Computed values

We ran PET-OMAD-S (machine-learned potential) on Nb2AsP (Imm2) and found that its volume is 16.4 Å³/atom.
We ran GFN1-xTB (tight binding) on SiGe (P-6m2) (+1% uniaxial strain along [11-20]) and found that its volume is 23.3 Å³/atom.
When Al4Ga4P3As5 (Pm) (+1.6% uniaxial strain along [010]) is calculated with PET-OMat-S (machine-learned potential), the volume is 22.8 Å³/atom.
We ran LDA on In2AlAsSb2 (P3m1) (+2% biaxial strain in the (0001) plane) and found that its volume is 30.7 Å³/atom.
When TiZrN2 (P4/mmm) (at 8 GPa) is calculated with PBEsol, the volume is 10.4 Å³/atom.
We ran revPBE+D3(BJ) on AgK5Se3 (P-62m) and found that its volume is 34.3 Å³/atom.
When CdCoB2 (Amm2) is calculated with PBE, the volume is 11.1 Å³/atom.
When wurtzite CdS is calculated with r2SCAN, the volume is 25.5 Å³/atom. Experimentally, it has a volume of 25.12 Å³/atom (diffraction).